Computed values

DFT-PBE predicts that Mg2CuO3 (Immm) (-0.8% uniaxial strain along [010]) has a longest distance from Mg to its first shell of neighbours of 2.123 Å and a mean transverse strain of 0.286 %.
DFT-PBEsol predicts that TaVSe5 (I4mm) has a density of states within about 0.2 eV of the Fermi level of 0.665 states/eV per atom.
Experiment gives unstrained InS (Pnnm) a volume of 23.29 Å³/atom (diffraction). PBE+D3(BJ) gives InS (C2/m) (+1% biaxial strain in the (010) plane) a volume of 23.3 Å³/atom.
DFT-PBEsol gives Ta3WC2N2 (Cm) (+1.2% biaxial strain in the (100) plane) a volume of 10.9 Å³/atom.
rigid-ion Morse (force field) predicts that kyanite (Al2SiO5) (+1.5% uniaxial strain along [001]) has an energy relative to the unstrained cell of 1.644 meV/atom and a uniaxial stress, positive in tension of 3.804 GPa.
CHGNet 0.3.0 (machine-learned potential) predicts that cinnabar-phase cadmium telluride (+1.5% biaxial strain in the (10-10) plane) has an energy relative to the unstrained cell of 1.486 meV/atom and a mean in-plane stress, positive in tension of 0.501 GPa.
DFT-PBEsol gives Cd2SSe (P3m1) (+3% biaxial strain in the (11-20) plane) a lattice constant a of 4.279 Å, a lattice constant c of 7.090 Å, a density of 5.121 g/cm³, a mean distance to the nearest neighbour of 2.581 Å, a shortest distance from S to its first shell of neighbours of 2.560 Å and a longest distance from S to its first shell of neighbours of 2.588 Å.
SevenNet-l3i5 (machine-learned potential) predicts that GeCO4 (Cc) has a shear modulus (Hill average) of 33.90 GPa, a Young's modulus (Hill average) of 81.15 GPa, a Poisson's ratio (Hill average) of 0.197, a longitudinal speed of sound in a polycrystal of 5.018 km/s, a transverse speed of sound in a polycrystal of 3.082 km/s and an elastic Debye temperature of 448.3 K.
In the lab, unstrained ZnS (4-layer polytype, P63mc) shows a volume of 19.81 Å³/atom (diffraction). revPBE+D3(BJ) predicts that 4H-zinc sulfide (-1.5% biaxial strain in the (0001) plane) has a volume of 18.7 Å³/atom.
Measurements on TiO2 (anatase, I41/amd) find a hole mass of 0.8 m_e. DFT-PBEsol gives titanium dioxide (TiO2) (P42/nmc) (remark: doubtful) a hole mass (harmonic mean over directions) of 1.138 m_e.
DFT-PBEsol predicts that B4P3N (P-43m) has a computed smallest direct gap of 0.474 eV.
Experiment gives unstrained GaAs (F-43m) a highest zone-centre phonon of 269.1 cm⁻¹ (polycrystal, 295 K, micro-Raman). DFT (LDA) gives zinc-blende GaAs (F-43m) (-3% biaxial strain in the (001) plane, other dimensions held) (remark: without LO-TO splitting) a top optical phonon of 291 cm-1.
SevenNet-0 (machine-learned potential) gives Cu2InAlO4 (P-3m1) (remark: without LO-TO splitting) a top optical phonon of 741 cm-1.
DFT-r2SCAN predicts that OsRh3B8 (Amm2) (-1.6% biaxial strain in the (001) plane) has a computed band gap of 0.00 eV.
EAM (force field) predicts that Co2AgAu (P-6m2) (+2.25% uniaxial strain along [1-100]) has an energy relative to the unstrained cell of 2.860 meV/atom and a uniaxial stress, positive in tension of 2.848 GPa.
DFT (LDA) gives AgCuS (Cmcm) (remark: doubtful: it relaxed to a cell whose proportions differ from the given one's by over 8%) an elastic Debye temperature of 208.7 K.